DFT results

Crystal, Symmetry, Case, Theory, Remark, Result, measured
triclinic GaAg2BSSe3, P1, -, r²SCAN+D3(BJ)-ATM, doubtful: it includes the strain energy of another functional's geometry, ΔEf -0.38 eV atom⁻¹, -
monoclinic PbSnTl2Se3, Cm, -, DFT (r2SCAN), -, directionally averaged hole effective mass (harmonic mean) 0.192 m0, -
tetragonal SnGeO2, P4mm, "-4.5% biaxial strain in the (001) plane, other dimensions held", MS1, doubtful: the gap is so narrow that the bands may be crossed or inverted, calculated minimum direct band gap 1.849 eV, -
trigonal Au3PO4, P-3m1, -, DFT (r2SCAN), doubtful: it includes the strain energy of another functional's geometry, ΔEf -0.80 eV atom⁻¹, -
tetragonal CuMn3N, P-4m2, -, PBEsol+DMFT, -, largest local d moment surviving at long times in the paramagnet 2.445 μ_B; largest instantaneous d-shell magnetic moment 2.956 μ_B, -
MgCdZn3Se5, R3m, -, hybrid DFT (HSE06), -, calculated minimum direct band gap 2.120 eV, -
trigonal Ti2SnBa3O9, P-3m1, -, hybrid DFT (HSE06), -, ΔEf -2.90 eV atom⁻¹, -
hexagonal BaHOBr, P63mc, on the lattice of SrHOBr, vdW-DF2, -, lowest zone-centre optic mode frequency (negative when imaginary) 26.39 cm⁻¹, -
monoclinic Al2BaO4, C2, -, DFT (PBEsol), doubtful, distance from barium to the closest atom in its first coordination shell 2.783 Å, -
monoclinic C2Si3, C2/m, -, DFT (PBEsol), -, DOS within ~0.2 eV of EF 0.125 states/eV per atom, -
tetragonal AlSc2Y3N6, P4/mmm, -, PET-MAD-S 1.6 (machine-learned potential), without LO-TO splitting, maximum zone-center phonon frequency (no LO-TO splitting) 769 cm⁻¹, -
cubic Cu3AsS4, P-43m, +3% biaxial strain in the (111) plane, hybrid DFT (HSE06), doubtful, calculated minimum direct band gap 0.752 eV, unstrained Cu3AsS4 (Pmn21): smallest direct gap = 1.44 eV (optical and photocurrent spectra)